Computed values

- hexagonal germanium selenide (space group P6_3/mmc), -1.2% biaxial strain in the (10-10) plane: DFT-LDA computed band-gap energy 0.0 eV; vs experiment: unstrained GeSe (Pnma): band gap 1.08 eV (powder, optical reflectance)
- hexagonal CsRbNaAs (space group P6_3mc), at 2 GPa: DFT (r2SCAN) computed band-gap energy 0.8 eV
- spinel germanium nitride, -2.4% biaxial strain in the (110) plane, other dimensions held: DFT (PBEsol) hole effective mass (harmonic mean over directions) 0.885 m_e, 50th-percentile optical transition energy 8.112 eV, ΔE vs. the undeformed cell 23.30 meV per atom, direction-averaged in-plane stress σ_ip (positive for tension) -16.12 GPa
- monoclinic MnPt2Pd8 (space group C2/m), spins ferromagnetic: N12 magnetization M 0.4 Bohr magnetons per atom
- MnFePt3Ni3 (space group C2/m): hybrid DFT (HSE06) longitudinal wave speed c_L in a polycrystal 4.359 km/s, isotropic aggregate V_S 2.201 km/s, θ_D from elastic constants 307.7 K
- tetragonal Ge4SnO5 (space group I4): DFT (PBEsol) hole effective mass (harmonic mean over directions) 1.444 m_e
- trigonal Ta2PdNi3Al2 (space group P3m1): PET-OMat-S (machine-learned potential) volume per atom 14 A^3/atom
- C14 TiCr2, at 3 GPa: PET-MAD-S 1.6 (machine-learned potential) volume per atom 13 A^3/atom; vs experiment: TiCr2 (P63/mmc) at ambient pressure: volume 14.05 Å³/atom (diffraction)
- trigonal Ga3B3As4Sb2 (space group P3m1), on the lattice of Al3B3As4Sb2: DFT (r2SCAN) average nearest-neighbour interatomic distance 2.294 angstrom, Ga-site bond length averaged over the 4 nearest neighbours 2.433 angstrom
- tetragonal CaPt2ZnGa (space group P4/nmm): PET-OMat-S (machine-learned potential) incompressibility 101 GPa
- orthorhombic Hf2TiCrN4 (space group Pmm2): SevenNet-l3i5 (machine-learned potential) (remark: without LO-TO splitting) highest Γ-point phonon frequency 520 cm^-1
- orthorhombic Hf3SiO (space group Cmcm): DFT (r2SCAN) longest Hf bond length in the first coordination shell 2.354 angstrom
- hexagonal Hf4PbC2As (space group P-6m2): rMS-RPBEl (remark: doubtful: it includes the strain energy of another functional's geometry) heat of formation -0.9 eV per atom
- orthorhombic RuNiAg2Al6 (space group Amm2): PET-OMat-S (machine-learned potential) volume per atom 15 A^3/atom
- tetragonal WAs (space group I4_1md), on the lattice of WP: hybrid DFT (HSE06) computed band-gap energy 0.0 eV
- orthorhombic CdZn3Se3Te (space group Imm2): Stillinger-Weber (force field) isotropic shear modulus μ (Hill approximation) 30.47 GPa, modulus of elasticity (Hill average) 79.16 GPa, highest zone-center phonon frequency of the computed cell 315.8 cm^-1, total energy with respect to the R3m-ordered phase 2.315 meV per atom, ν_VRH 0.299, longitudinal wave speed c_L in a polycrystal 4.397 km/s